Calculated properties

Task: estimate the DFT-r2SCAN result for L10 MnPt (remark: not the ground state).
Answer: net spin moment 2.22 Bohr magnetons per atom

Q: What does PW91 give for CoMnNi2 (space group Pmmm) (uniaxial strain ∥ [001]: +1%)?
A: The net spin moment is 0.00 Bohr magnetons per atom.

Task: estimate the HSE03 result for MnS (space group P63/mmc) (-2.4% [11-20] uniaxial strain, lateral dimensions fixed).
Answer: net spin moment 0.00 Bohr magnetons per atom

Q: What does PW91 give for Mn2Nb (space group P63/mmc)?
A: The net spin moment is 0.00 Bohr magnetons per atom.

Task: estimate the DFT-PBEsol result for AgAl2Co (space group P4/mmm) (-3% (001) biaxial strain, out-of-plane dimension fixed).
Answer: net spin moment 0.10 Bohr magnetons per atom

Task: estimate the SCAN result for Hf2VCN2 (space group I4mm) (remark: not the ground state).
Answer: net spin moment 0.00 Bohr magnetons per atom

Q: What does DFT-PBEsol give for inverse Heusler Fe2NiSi?
A: The net spin moment is 1.12 Bohr magnetons per atom.
In the lab, it shows a saturation moment per atom of 1.025 μB (inverse Heusler, Hg2CuTi type, SQUID magnetometry).

Q: What does DFT-PBE give for Co2GeV (space group Fm-3m) (fixed VCo2Si cell)?
A: The net spin moment is 0.74 Bohr magnetons per atom.

Task: estimate the DFT-PBE result for an atomically thin sheet of NiO (fixed SnO cell).
Answer: net spin moment 0.31 Bohr magnetons per atom

Q: What does revPBE give for Co2Ru2SiGe (space group P-6m2) (at 4 GPa) (remark: doubtful)?
A: The net spin moment is 0.00 Bohr magnetons per atom.

Task: estimate the DFT-PBEsol result for Mn2OS (space group P21/m) (-1.6% isotropic strain within the (100) plane).
Answer: net spin moment 0.00 Bohr magnetons per atom

Q: What does RPBE give for MoS8Sn3 (space group R-3m) (-2.4% isotropic strain within the (11-20) plane) (remark: doubtful: the run may have ended in a false, metastable or unconverged electronic or spin state)?
A: The net spin moment is 0.00 Bohr magnetons per atom.

Q: What does DFT-PBEsol give for Co3Ir (space group P-6m2) (-2% isotropic strain within the (0001) plane)?
A: The net spin moment is 1.23 Bohr magnetons per atom.

Q: What does DFT-PBE give for Co9Fe (space group Amm2) (uniaxial strain ∥ [010]: -2%)?
A: The net spin moment is 1.70 Bohr magnetons per atom.

Task: estimate the r2SCAN+rVV10 result for NiPSe3 (space group R3).
Answer: net spin moment 0.00 Bohr magnetons per atom

Task: estimate the DFT-r2SCAN result for rutile-type CoF2 (-3.6% (001) biaxial strain, out-of-plane dimension fixed).
Answer: net spin moment 0.00 Bohr magnetons per atom

Q: What does MS2 give for RuNi2Ge (space group Fm-3m) (on the lattice of RuNi2Cd)?
A: The net spin moment is 0.47 Bohr magnetons per atom.

Q: What does DFT-r2SCAN give for Co2GaO4 (space group I41/amd)?
A: The net spin moment is 0.00 Bohr magnetons per atom.

Q: What does DFT-PBEsol give for HfO8RuTi2 (space group C2/m)?
A: The net spin moment is 0.17 Bohr magnetons per atom.

Task: estimate the DFT-PBE result for Cr3Fe5Hf2Zr2 (space group P63/mmc).
Answer: net spin moment 0.63 Bohr magnetons per atom

Task: estimate the DFT-PBEsol result for Pb4MnS2Te3 (space group C2/m) (+3% biaxial strain in the (001) plane, other dimensions held).
Answer: net spin moment 0.50 Bohr magnetons per atom

Q: What does SCAN give for Ba2O6TaTi (space group P4/mmm)?
A: The net spin moment is 0.07 Bohr magnetons per atom.

Q: What does DFT (LDA) give for corundum V2O3 (space group R-3c)?
A: The net spin moment is 0.39 Bohr magnetons per atom.

Task: estimate the DFT-PBE result for C14 Laves phase Fe2Nb.
Answer: net spin moment 0.74 Bohr magnetons per atom

Q: What does LAK give for Heusler Fe2GeMn (remark: not the ground state)?
A: The net spin moment is 1.81 Bohr magnetons per atom.
Measurements on Fe2GeMn (alloy, P63/mmc) find a saturation moment per atom of 1.375 μB (saturation magnetization).

Task: estimate the DFT-PBE result for BiEu3P (space group P-6m2) (fixed Ba3PBi cell).
Answer: net spin moment 4.19 Bohr magnetons per atom

Q: What does WC give for Ba2TiRuO6 (space group Amm2) (remark: doubtful)?
A: The net spin moment is 0.06 Bohr magnetons per atom.

Task: estimate the BLYP result for InNi6Sn (space group P4/mmm).
Answer: net spin moment 0.10 Bohr magnetons per atom

Q: What does DFT-PBEsol give for calcite-type CFeO3 (uniaxial strain ∥ [1-100]: -1.5%)?
A: The net spin moment is 0.80 Bohr magnetons per atom.

Task: estimate the DFT-r2SCAN result for AgCoO6Si2 (space group C2/c).
Answer: net spin moment 0.40 Bohr magnetons per atom

Task: estimate the DFT-r2SCAN result for AsCrNaO4 (space group P-1).
Answer: net spin moment 0.57 Bohr magnetons per atom

Task: estimate the DFT (LDA) result for Cu2Mn (space group Pnma) (uniaxial strain ∥ [100]: +4.5%).
Answer: net spin moment 0.00 Bohr magnetons per atom